BaSrNCl (R3m), K substituting for Sr, 1 in 7 / r2SCAN / calculated widest gap near the Fermi level: 1.824 eV / calculated gap between filled and empty levels: 0.000 eV
hP16-WB3, neutral missing tungsten atom (site 1 of 2), supercell size: 48 atoms / HSE06 / density of states within about 0.4 eV of the Fermi level: 0.216 states/eV per atom
Cs2IrClBr5 (I4mm), (100) surface, 3.7 Å film / r2SCAN / surface energy: 0.14 J/m2
bismuth indium selenide (Bi3InSe6) (P21/m) / LDA (remark: doubtful: it includes the strain energy of another functional's geometry) / formation energy: -0.28 eV/atom
cerium iridium antimonide (CeIrSb) (Pnma), (010)-oriented surface, 6.8 Å thick film / PBEsol / ionization potential: 3.63 eV
PtAuAg2 (Pmm2), Cu substituting for Ag (next to 6 Ag, 4 Au and 2 Pt), 1 in 16 / HSE06 / density of states within about 0.4 eV of the Fermi level: 0.266 states/eV per atom
titanium nickel silicide (Ti2Ni3Si4) (P-3m1) / PET-OMat-S (machine-learned potential) / elastic constant C44: 40.23 GPa / Poisson's ratio (Hill average): 0.348 / longitudinal speed of sound in a polycrystal: 6.428 km/s / transverse speed of sound in a polycrystal: 3.105 km/s / elastic Debye temperature: 428.1 K
Ca5Ge3O11 (P-1) / HSE06 / lattice constant a: 6.991 Å / lattice constant b: 6.996 Å / lattice constant c: 11.05 Å [experiment: c = 10.998 Å (single crystal, single-crystal X-ray diffraction, on the paper's own axes)]
RuCoNi (I4mm) / PBEsol / bulk modulus: 262 GPa
VAu3 intermetallic (Pmmn), vanadium-site tungsten, on 1 of 8 sublattice sites / PBEsol / density of states within about 0.4 eV of the Fermi level: 0.857 states/eV per atom / spin polarisation near the Fermi level: 11.12 % / net spin moment of the cell: 2.224 μB / largest spin moment on one atom: 2.072 μB
hafnium zirconium nitride (Hf5Zr2N7) (I4/mmm) / vdW-DF2 / density of states within about 0.4 eV of the Fermi level: 0.341 states/eV per atom
Ag3CuCo2Sn2 intermetallic (R-3m), neutral missing cobalt atom, supercell size: 32 atoms / r2SCAN (remark: doubtful) / net spin moment of the cell: 10.14 μB
barium calcium tin antimonide (BaCaSnSb2) (C2) / PET-MAD-S 1.6 (machine-learned potential) / energy of mixing from Ba2SnSb2 and Ca2SnSb2 in the Immm structure: 37.77 meV/atom
Na2GeHfSe4 (P2/m), germanium-site aluminum, on 1 of 4 sublattice sites / r2SCAN / lattice constant a: 6.885 Å / lattice constant b: 3.887 Å / lattice constant c: 7.194 Å / mean distance from the doped site to its 6 nearest neighbours: 2.608 Å / change in volume per atom: -1.803 %
MnAuO3 (P21/m), (100) surface, 8.9 Å film / r2SCAN (remark: not the ground state) / largest spin moment on one atom: 3.773 μB
scandium aluminum silicide (ScAl2Si) (P4/mmm), aluminum-site nickel, on 1 of 16 sublattice sites / r2SCAN (remark: doubtful: the cell may not be fully relaxed) / lattice constant a: 3.944 Å / lattice constant c: 4.157 Å / mean distance from the doped site to its 12 nearest neighbours: 2.755 Å / change in volume per atom: -2.037 %
Cd2Hg2SeTe3 (P-4m2), mercury-site zinc, on 1 of 8 sublattice sites / PBEsol / calculated gap between filled and empty levels: 0.000 eV
magnesium silver indium fluoride (MgAg2InF7) (Imma), indium-site titanium, on 1 of 4 sublattice sites / DD-r²SCANH / net spin moment of the cell: 1 μB / largest spin moment on one atom: 0.910 μB
LaRu2SiAs (I4mm), neutral missing ruthenium atom, supercell size: 25 atoms / r²SCAN+SOC / density of states within about 0.4 eV of the Fermi level: 0.469 states/eV per atom
BeZnSe2 (P-4m2), neutral Be interstitial, 32-atom cell, from the pure elements / PBEsol / formation energy: 3.13 eV
YAgAl intermetallic (P-62m), (10-10)-oriented surface, 6.2 Å thick film / PBEsol / work function: 3.11 eV
ordered Hf1.25Zr0.75N (Cm) / r2SCAN / density of states within about 0.4 eV of the Fermi level: 0.626 states/eV per atom / shear modulus (Hill average): 93.71 GPa / Young's modulus (Hill average): 238.7 GPa / energy of mixing from Hf2N and Zr2N in the P-3m1 structure: 0.137 meV/atom / Poisson's ratio (Hill average): 0.273 / longitudinal speed of sound in a polycrystal: 5.304 km/s
Rb2CdFCl3 (Immm) / PBEsol / electron effective mass: 0.46 m_e
Sc2C3N6 (C2/m), neutral missing scandium atom, supercell size: 33 atoms / DD-r²SCANH / calculated widest gap near the Fermi level: 1.705 eV / calculated gap between filled and empty levels: 0.846 eV / net spin moment of the cell: 3 μB / largest spin moment on one atom: 0.270 μB